| Compound | Symmetry | Method | Result | measured |
|---|---|---|---|---|
| HfZr3Ti | Cmcm | r²SCAN | stiffness coefficient c44 23.6 GPa; stiffness coefficient c55 61.6 GPa; stiffness coefficient c66 37.7 GPa | - |
| C12H12F12 | P-1, No. 2 | r2SCAN+rVV10 | stiffness coefficient c44 8.3 GPa; stiffness coefficient c55 6.2 GPa; stiffness coefficient c66 10.1 GPa; stiffness coefficient c14 -0.1 GPa; stiffness coefficient c15 -0.9 GPa; stiffness coefficient c16 0.0 GPa | - |
| pyrite-type PdS2 | Pa-3, No. 205 | r²SCAN | average Bader volume per Pd atom 16.0 Å^3; average Bader volume per S atom 18.0 Å^3 | - |
| herzenbergite (SnS) | - | r2SCAN+rVV10 shifted to the HSE06 gap | refractive index in the long-wavelength limit 3.49; optical permittivity ε_opt 12.2; refractive index n (λ = 589 nm) 4.52; birefringence Δn at long wavelengths 0.199; double refraction for 589 nm light 0.847; direct absorption onset at α = 1 μm⁻¹ 1.56 eV | electronic permittivity = 19 (single crystal, along b, 300 K, oscillator fit to polarised far-infrared reflectivity); SnS (Pnma): refractive index = 3.6 (single crystal, doped, infrared reflectivity) |
| Ga4PtPd3Ca2 | P-4m2, No. 115 | r²SCAN | Pd–Ga nearest-neighbor distance 2.50 Å; Pt–Ga nearest-neighbor distance 2.52 Å; Ca–Pd nearest-neighbor distance 3.18 Å | - |
| Au6TiSc | Pmm2, No. 25 | r²SCAN | magnon bandwidth W 173 meV | - |
| Mn4(C2O4)(PO4)2·2H2O | P2_1/c, No. 14 | r2SCAN+U+rVV10 | net magnetization 0.00 μ_B/atom | - |
| TiMnGa4 | P4/mmm | r²SCAN | per-atom electron population of the occupied Ti(3d) states 3.0; EF-referenced center of mass of the occupied Ti 3d partial DOS -2.19 eV; per-atom electron population of the occupied Mn(3d) states 5.9; EF-referenced center of mass of the occupied Mn 3d partial DOS -2.18 eV; per-atom electron population of the occupied Ga(4s) states 1.1; EF-referenced center of mass of the occupied Ga 4s partial DOS -6.79 eV | - |